Calculated properties

GGA-PBE gives ordered Ge0.5Sn0.5S0.5Se0.5 (P4/mmm) a calculated bandgap energy of 0.0 eV.

revPBE predicts that a 2D sheet of VSSe (parallel bilayer, Se-on-V stacking) has a calculated bandgap energy of 0.0 eV.

PBEsol+D3(BJ) predicts that Al2LaSbO6 (P4/mmm) (periodic 1/1 multilayer) has a calculated bandgap energy of 2.7 eV.

RPBE gives MnP-type rhodium germanide a calculated bandgap energy of 0.0 eV. Measurements on it find a band gap of 0 eV (a metal, no gap).